First-principles data

At the LDA level, SnNb3S5Se3 [P3m1, no. 156] (remark: doubtful: it includes the strain energy of another functional's geometry) shows an energy of formation of -0.9 eV/atom.
At the RPA@r2SCAN level, bismuth monotelluride [P4/mmm, no. 123] shows an energy of formation of 0.0 eV/atom. As measured, BiTe (P-3m1) has a formation enthalpy of -0.1762 eV/atom (298 K, EMF of concentration cells).
At the N12 level, LaCoSnN [P4/nmm] (remark: doubtful) shows an energy of formation of -0.6 eV/atom.
At the HSE06 level, MgSiSe3 [C2/c] (remark: doubtful: it includes the strain energy of another functional's geometry) shows an energy of formation of -0.8 eV/atom.
At the PET-MAD-S 1.6 (machine-learned potential) level, ScAgSe2 [P3m1, no. 156] shows an energy of formation of -1.3 eV/atom.
At the MS-B86bl level, CuCoWNb [Pmm2, no. 25] (remark: doubtful: it includes the strain energy of another functional's geometry) shows an energy of formation of 0.1 eV/atom.
At the rev-vdW-DF2 level, PtSn2Se6 [C2/m, no. 12] shows an energy of formation of -0.4 eV/atom.
At the PET-OMat-S (machine-learned potential) level, HgMo3 [Pm-3n, no. 223] shows an energy of formation of 0.4 eV/atom.